AlB2-type MgB2 (space group P6/mmm)
functional: vdW-DF3-opt2
remark: the same as without the splitting, since it is a metal in vdW-DF3-opt2
frequency of the highest optical mode at Γ with LO–TO splitting: 685 cm⁻¹

Yb2Ti2O7 (space group Fd-3m)
functional: r2SCAN0
volume: 11.2 Å³/atom
experimental value: volume 11.48 Å³/atom (293 K, diffraction)

Cu3N (space group Pm-3m)
functional: BLYP
remark: the highest polar mode's
transverse optical phonon frequency at the Γ point: 575 cm⁻¹

Ba6Al4(B6O13)(B6O14)(BO3)2 (space group P-1)
functional: BLYP
volume: 13.4 Å³/atom
experimental value: volume 12.44 Å³/atom (290 K, diffraction)